formula; space group; case; lab value; functional; unit cell dimension a [Å]; lattice parameter b [Å]; unit-cell parameter c [Å]; theoretical density [g/cm3]; mean distance to the closest neighbouring atom [Å]; minimum distance from C to its nearest neighbors [Å]
C18H12F4; P-1; +2% uniaxial strain along [010]; C18H12F4 (P-1): a = 6.752, b = 7.414, c = 7.515 Å (single crystal, 183 K, single-crystal X-ray diffraction, on the paper's own axes); HSE06+D3; 6.637; 7.445; 7.453; 1.463; 1.165; 1.079